Compound  Symmetry  System  Functional  Remark  Result  measured
cubic Rb2NaAlH6  Fm-3m  -  r2SCAN  -  average high-frequency dielectric constant 3.123; mean long-wavelength refractive index 1.767; double refraction (n_e − n_o) 0.000  -
hexagonal RbBrF2  P63/mmc  -1% biaxial strain in the (0001) plane  HISS  -  average volume per atom 27.1 Å^3/atom  -
tetragonal Mn2AlGe  I4mm  -1% uniaxial strain along [110]  SevenNet-l3i5 (machine-learned potential)  -  average volume per atom 14.0 Å^3/atom  -
anatase-type ZrO2  -  +2.4% biaxial strain in the (110) plane  PET-OMat-S (machine-learned potential)  -  average volume per atom 14.8 Å^3/atom  unstrained ZrO2 (P21/c): volume 11.73 Å³/atom (298 K, diffraction)
trigonal ordered BeCd0.5Zn0.5S2  P3m1  -  r2SCAN  without LO-TO splitting  highest optical phonon frequency at Γ 611 cm^-1  -
monoclinic Y4Te3S4  C2/m  -  BLYP  doubtful: it includes the strain energy of another functional's geometry  E_f -1.78 eV/atom  -
antiperovskite Ti3AlC  -  -  LDA  -  density of electronic states g(E) within roughly 0.2 eV on either side of the Fermi level 0.562 states/eV per atom  -
tetragonal Ga2AlPSb2  I-4m2  -  r2SCAN0  -  calculated minimum direct band gap 2.188 eV  -
orthorhombic BaAgIn2Ge  Imm2  -  HSE06  without LO-TO splitting  highest optical phonon frequency at Γ 186 cm^-1  -
monoclinic HfO2  -  at 2 GPa  RS-DDH  -  calculated band-gap energy 6.14 eV  HfO2 (monoclinic, P21/c) at ambient pressure: band gap 5.8 eV
rhombohedral ordered Hg0.8Zn0.2Se0.4Te0.6  R3m  -  LAK  -  calculated band-gap energy 0.00 eV  -
Li2NbPO6  R-3  -  r2SCAN  -  lowest zone-center optical phonon frequency (negative if imaginary) 61.49 cm^-1  -
hexagonal RbAgTe  P63/mmc  -  PBEsol  -  elastic modulus C13 10.73 GPa; elastic modulus C33 26.58 GPa; elastic modulus C44 11.56 GPa; ν_H 0.259; polycrystalline longitudinal elastic wave velocity v_l 2.994 km/s; speed of sound (shear waves, polycrystal) 1.708 km/s  -
tetragonal PbNi2Sn2O7  I4/mmm  on the lattice of BaNi2Sn2O7  optPBE-vdW  -  calculated band-gap energy 0.00 eV  -
SnHfNb2S8  P2/m  -  rVV10  -  E_f -1.07 eV/atom  -
A15 V3Ir  -  +2.4% biaxial strain in the (111) plane  r2SCAN  -  unit-cell edge length a 4.800 Å; crystal density 10.38 g/cm3; mean nearest-neighbour distance 2.463 Å; shortest bond length from V to its first coordination sphere 2.400 Å; largest V–ligand distance in the first coordination shell 2.982 Å; strain component in the direction normal to (111) -2.093 %  unstrained V3Ir (Cr3Si type, Pm-3n): a = 4.785 Å
In2Ga2NSb3  P3m1  -  PBEsol  -  average volume per atom 26.9 Å^3/atom  -
BN  F-43m  +2% uniaxial strain along [001], other dimensions held  r2SCAN+D3(BJ)  -  lowest zone-center optical phonon frequency (negative if imaginary) 1017 cm^-1; average high-frequency dielectric constant 4.470; mean long-wavelength refractive index 2.114; double refraction (n_e − n_o) 0.021  unstrained BN (F-43m): electronic permittivity 4.5; unstrained BN (hexagonal layered (hBN), P63/mmc): size of the birefringence 0.9 (single crystal, at 250 nm, optically negative, imaging spectroscopic ellipsometry); unstrained BN (zincblende, F-43m): refractive index 2.117 (visible range)
rhombohedral Zn7SeTe6  R3m  -  r2SCAN  -  unit-cell edge length a 4.282 Å; unit cell dimension c 73.32 Å; crystal density 5.572 g/cm3; mean nearest-neighbour distance 2.603 Å  -
CsGeSbI6  P312  -  r2SCAN  -  average high-frequency dielectric constant 4.413; mean long-wavelength refractive index 2.101  -
tetragonal KHCl2  I4/mcm  on the lattice of KHBr2  PBEsol  without LO-TO splitting  highest optical phonon frequency at Γ 935 cm^-1  -
Ba2CdWO6  I4/m  -  HSE06  -  calculated minimum direct band gap 4.848 eV  -
monoclinic Fr3At2IBr3Cl3  Cm  -  HSEsol  doubtful: it includes the strain energy of another functional's geometry  mixing enthalpy with respect to R3m FrIBrCl and R3m FrAtBrCl 0.119 meV/atom  -
tetragonal SrCaLa2Rh  P4/mmm  -  r2SCAN  -  density of electronic states g(E) within roughly 0.2 eV on either side of the Fermi level 0.852 states/eV per atom; intraband plasma frequency ω_p (isotropic average) 2.577 eV; ω_p (basal plane) 2.726 eV; bare c-axis plasma frequency ω_p,c 2.248 eV; orientation-averaged ρλ product 29.06 10⁻¹⁶ Ω m²; basal-plane ρλ 26.39 10⁻¹⁶ Ω m²  -